First-principles data

## orthorhombic ordered Sn0.5Ge0.5O2 in Pmn21, No. 31, (010)-plane biaxial strain: -1%
WC results
calculated band gap: 0.73 eV

## GeS, sheet, -1.5% biaxial strain in its plane
HSE06@PBE results
calculated band gap: 2.11 eV

## tetragonal Ba3ZrTi2O9 in P4/mmm, No. 123
GGA-PBEsol results
calculated band gap: 1.79 eV

## cubic stannic oxide in Fd-3m, No. 227
GGA-PBEsol results
calculated band gap: 1.61 eV
experimental value: SnO2 (rutile, P42/mnm): band gap = 3.7 eV (0 K)

## B1 sodium fluoride, (001)-plane biaxial strain: -1%
GW (G0W0@PBE) results
calculated band gap: 10.99 eV
experimental value: unstrained NaF (Fm-3m): band gap = 11.5 eV (approximate)

## Ti3GeO8 in Cmmm
HSE results
calculated band gap: 3.02 eV

## GaSnSbS4, atomically thin sheet
GLLB-SC results
calculated band gap: 0.90 eV

## trigonal ordered Zr0.25Ti0.75O2 in P3m1, No. 156
GFN1-xTB (tight binding) results
calculated band gap: 3.02 eV

## trigonal HfWS3Se in P3m1, No. 156, using the HfZrS3Se cell parameters
LDA results
calculated band gap: 0.00 eV

## GaTaSe4 in P2/m
PBE+D3(BJ) results
calculated band gap: 0.00 eV

## trigonal Ga3P2As in P3m1, No. 156, P = 6 GPa
GGA-PBE results
calculated band gap: 1.31 eV

## cubic ZrO2 in Fm-3m
HSE06@PBE results
calculated band gap: 5.43 eV
experimental value: band gap = 5.8 eV (cubic fluorite, indirect)

## cubic ordered Ga0.25Al0.75N in P-43m, No. 215, (001) in-plane biaxial strain of -3%, no out-of-plane cell relaxation
HSE06@PBE results
calculated band gap: 4.65 eV
experimental value: Ga0.25Al0.75N (alloy, wurtzite, P63mc): band gap = 5.25 eV (film, 300 K, deep-UV photoluminescence)

## W2MoO9 in P-3m1, +1.6% uniaxial strain along [0001], other dimensions held
HSE06@PBE results
calculated band gap: 1.91 eV

## monoclinic ordered Sn0.25Si0.75O2 in P2/m, No. 10, using the GeSi3O8 cell parameters
RPBE results
calculated band gap: 4.02 eV

## orthorhombic TlRbAu2O4 in Amm2, No. 38
HSE06@PBE results
calculated band gap: 2.86 eV